Computed values

Calculations on F$_6$SiTl$_2$ [Fm-3m, No. 225] with r2SCAN yield a ΔE$_f$ of -2.87 eV per atom.

With r2SCAN+rVV10, we obtain for the (0001) surface of O$_6$SrTeZr [P312, No. 149] an IP of 5.23 eV.

Calculations on Ga$_4$HLuNi [Cmcm, No. 63] (ISPIN = 1) with r2SCAN yield a V/N of 14.6 Å^3/atom.

Calculations on BaCu$_2$ [P6/mmm, No. 191] with PBE yield a ΔE$_f$ of -0.04 eV per atom.

With VASP (RPBE), we obtain for the Pt$_3$Sn/Ir(111) system at a strain of −2% and a temperature of 150 °C a d-band centre (ε$_d$) of -2.54 eV, an energy change of the most favourable swap with the second atomic layer of 0.78 eV, an energy of CO adsorption of -0.647 eV and a M-CO stretch of top-site CO of 486 1/cm.

With r2SCAN, we obtain for Cu$_2$MoNbTi$_2$ [P4mm, No. 99] a computed bandgap of 0.00 eV.

With r2SCAN+rVV10, we obtain for pyrochlore-type In$_2$O$_7$Pd$_2$ a ΔE$_f$ of -1.25 eV per atom.

Calculations on the (100) surface of B2 RuTi with r2SCAN+rVV10 yield a workfunction of 3.27 eV.

With r2SCAN, we obtain for cubic Laves phase GdNi$_2$ a net spin moment of 2.35 μ_B/atom. Measurements on it find a saturation moment per atom of 2.206 μB (polycrystal, 5 K, magnetisation isotherm).

Calculations on the (010) surface of Hg(NO3)2 [Ccce] with band alignment in G0W0 (on r2SCAN's bands) yield an IP (G0W0) of 9.88 eV and an electron affinity χ of the lowest-energy surface from G_0W_0 of 6.04 eV.

Calculations on hBN with C on B(0,-1) B(0,0) N(0,-1) N(0,1) at (+1, +1)% strain with ΔSCF with r2SCAN yield a triplet level above the ground state of 1.08 eV.

Calculations on 4H-SiC, doped with 10^20.4 cm⁻³ Al, grown at 1800 °C with anion share 1 with VASP (PBEsol with hybrid band edges) yield a log₁₀(p/cm⁻³) of 17.83, a log10 of the number of compensating elementary charges per cm³ of 18.71 and a dopant chemical potential relative to saturation of 0.388 eV.

Calculations on EuF$_3$ [P6$_3$/mmc, No. 194] with r2SCAN yield a theoretical density of 7.07 g/cm3, an E$_{hull}$ (compound itself excluded from the hull) of 27 meV per atom and an E$_{coh}$ per atom of 5.17 eV per atom. In experiments on EuF3 (Pnma), the density is 6.78 g/cm³ (293 K).

With r2SCAN, we obtain for Ni$_8$Zr$_9$ [Immm, No. 71] a ΔE$_f$ of -0.40 eV per atom.

Calculations on BMgPd$_3$ [Pm-3m, No. 221] with r2SCAN yield a theoretical density of 8.20 g/cm3, an E$_{hull}$ (compound itself excluded from the hull) of 87 meV per atom, an E$_{coh}$ per atom of 4.49 eV per atom and a density of states at the Fermi energy of 0.62 per eV per atom.

Calculations on palladium deposited on the (100) surface of rhodium at 340 K and 0.001 monolayers per second with VASP (PBE) yield a diffusion barrier on the terrace of 0.694 eV, a log10(island count per cm2) of 12.44, a share of the seed surface remaining bare after 1 ML of growth of 20.9 % and an atoms incorporated in the seed via site exchange of 0.0 %.

With r2SCAN+rVV10, we obtain for Na$_2$O$_3$Zr [C2/m, No. 12] a ΔE$_f$ of -2.85 eV per atom. Experiment gives Na2O3Zr (C2/c) a formation enthalpy of -1686 kJ/mol (powder, 298.15 K, hydrofluoric-acid solution calorimetry).

With HSE06, we obtain for Ba2ZnUO6 [Fm-3m] a computed bandgap of 3.62 eV.

Calculations on As$_2$MoRu [P2$_1$/m, No. 11] with r2SCAN yield a V/N of 15.8 Å^3/atom.

Calculations on CuIn2Se3I [Cm] with HSE06+D3 yield a ΔE$_f$ of -0.55 eV per atom.

Calculations on a crystal of GaAs grown at anion share 0.8 and a temperature of 480 °C, with beryllium doping of 10^15.4 per cm³ with VASP (PBEsol) (remark: an upper limit) yield a log10 of the number of compensating elementary charges per cm³ of 12.

With r2SCAN, we obtain for B$_6$Nb$_5$S$_6$Ti [P31m, No. 157] a net spin moment of 0.00 μ_B/atom.

Calculations on F$_3$SnTl [R3c, No. 161] with r2SCAN yield a hole effective mass in the heaviest direction of 3.71 m_0, a separation ΔE between the top valence band and the next lower band at the hole band edge of 0.48 eV, a smallest splitting between the lowest and next conduction bands near the conduction band minimum of 0.67 eV, a smallest energy separation to the next band among states near the valence band maximum of 0.40 eV, an energy of the lowest opposite-spin conduction state above the conduction band minimum of 0.00 eV and a magnitude of the exchange splitting of the valence band edge of 0.00 eV.

With r2SCAN, we obtain for Gd$_3$Pd$_2$PtSc$_3$ [P-62m, No. 189] a ΔE$_f$ of -0.72 eV per atom.